DFT (PBEsol) gives orthorhombic ordered ScZn0.25Cd0.75Sn (Imm2) a calculated bandgap of 0.0 eV.
B3PW91 gives rhombohedral CdTlPSe (R3m) (in the unit cell of CdInPSe) a calculated bandgap of 0.7 eV.
evGW0@r²SCAN gives ZnTe (P63mc) (at 1 GPa) a calculated bandgap of 2.7 eV. Experiment gives ZnTe (F-43m) at ambient pressure a band gap of 2.39 eV (2 K).
DFT (PBEsol) predicts that rhombohedral ordered Ga0.4Sc0.4Al0.2N (R3m) (at 6 GPa) has a calculated bandgap of 0.7 eV.
DD-RSH-CAM gives orthorhombic Cu3TaSe2Te2 (Cmm2) a calculated bandgap of 2.1 eV.
HSEsol gives monoclinic ordered Ca2Sn0.5Ge0.5P2 (Cm) a calculated bandgap of 0.7 eV.
DFT (r2SCAN) gives trigonal Ta2ZrSi2C5 (P3m1) a calculated bandgap of 0.0 eV.
hybrid DFT (HSE06) gives orthorhombic Ga2S3 (Imm2) ((001) biaxial strain, ε = +1%) a calculated bandgap of 2.6 eV. Experimentally, unstrained Ga2S3 (Cc) has a band gap of 2.8 eV.